Simulation summary

DFT-r2SCAN gives S substituting for I in a sheet of CdI2 (1 in 24) a lattice constant a of 4.278 angstrom, a thickness t measured between outermost atomic centres of 3.573 angstrom, a mean dopant-site bond length (CN = 3) of 2.623 angstrom and a relative variation of the area per atom of -0.433 %.
DFT-PBEsol predicts that FeIn2Se4 in #121 has a lattice constant a of 5.772 angstrom, a c-axis length of 11.23 angstrom, a ρ_calc of 5.337 g/cm³, a mean distance to the closest neighbouring atom of 2.458 angstrom and an average nearest-neighbor distance around In (CN = 4) of 2.615 angstrom.
DFT-r2SCAN predicts that Cs2AcYS4 in #10 has a lattice constant a of 7.434 angstrom, a cell parameter along the b axis of 4.283 angstrom and a c-axis length of 8.464 angstrom.
DFT-PBEsol predicts that a substitutional Cr impurity at the Fe site in FePt3 in #123 (1 of 8 replaced) has a lattice constant a of 3.867 angstrom, a c-axis length of 3.833 angstrom, a mean dopant-site bond length (CN = 12) of 2.725 angstrom and a relative change in mean atomic volume of 0.023 %.
DFT-r2SCAN predicts that a substitutional K impurity at the Ba site (9-fold site) in Ba3SrPt2O9 in #164 (1 of 6 replaced) has a lattice constant a of 5.887 angstrom, a c-axis length of 7.434 angstrom, a mean dopant-site bond length (CN = 9) of 2.965 angstrom and a relative change in mean atomic volume of -0.372 %.
DFT-r2SCAN predicts that a substitutional C impurity at the O site in cubic inverse perovskite Ca3GeO (with 25% carbon) has a lattice constant a of 4.764 angstrom, a mean dopant-site bond length (CN = 6) of 2.397 angstrom and a relative change in mean atomic volume of 3.829 %.
DFT-r2SCAN predicts that a substitutional Pt impurity at the Al site in C54 RuAl2 (1 of 16 replaced) has a lattice constant a of 4.711 angstrom, a cell parameter along the b axis of 7.964 angstrom, a c-axis length of 8.865 angstrom, a mean dopant-site bond length (CN = 10) of 2.661 angstrom and a relative change in mean atomic volume of 0.832 %.
Experimentally, GeSe (P63mc) has a = 3.73 Å (nanostructure, electron diffraction and STEM). r2SCAN+rVV10 predicts that hexagonal GeSe has a lattice constant a of 3.751 angstrom and a c-axis length of 15.58 angstrom.
DFT-PBEsol predicts that Li2CuAs in #164 has a lattice constant a of 4.123 angstrom and a c-axis length of 7.891 angstrom.
DFT-r2SCAN gives AuAg4Al in #65 a lattice constant a of 3.919 angstrom, a cell parameter along the b axis of 12.71 angstrom and a c-axis length of 4.064 angstrom.
DFT-r2SCAN gives Hf2SnSb3 in #115 a lattice constant a of 4.060 angstrom and a c-axis length of 8.662 angstrom.
r2SCAN+rVV10 gives As substituting for Se (3-fold site) in In2ZrSe3 in P21/m (1 in 12) a lattice constant a of 7.723 angstrom, a cell parameter along the b axis of 3.880 angstrom, a c-axis length of 10.52 angstrom, a mean dopant-site bond length (CN = 3) of 2.731 angstrom and a relative change in mean atomic volume of -3.344 %.
DFT-HSE06 gives a substitutional In impurity at the Ga site in BaGa2B2O7 in #63 (1 of 4 replaced) a lattice constant a of 11.94 angstrom, a cell parameter along the b axis of 8.712 angstrom, a c-axis length of 5.950 angstrom, a mean dopant-site bond length (CN = 4) of 2.037 angstrom and a relative change in mean atomic volume of 3.351 %.
DFT-r2SCAN gives a substitutional Zn impurity at the In site in InAl5P3Sb3 in #156 (1 of 4 replaced) a lattice constant a of 4.122 angstrom, a c-axis length of 20.58 angstrom, a mean dopant-site bond length (CN = 4) of 2.521 angstrom and a relative change in mean atomic volume of -1.384 %.
DFT-PBEsol gives Fe9PtPdNi in #38 a lattice constant a of 3.642 angstrom, a cell parameter along the b axis of 5.124 angstrom and a c-axis length of 15.36 angstrom.
DFT-r2SCAN gives a substitutional Sb impurity at the Te site (site 5 of 7) in Mg2Hg3Zn2Te7 in #8 (with 14.3% antimony) a lattice constant a of 19.93 angstrom, a cell parameter along the b axis of 4.444 angstrom, a c-axis length of 11.14 angstrom, a mean dopant-site bond length (CN = 4) of 2.753 angstrom and a relative change in mean atomic volume of -0.436 %.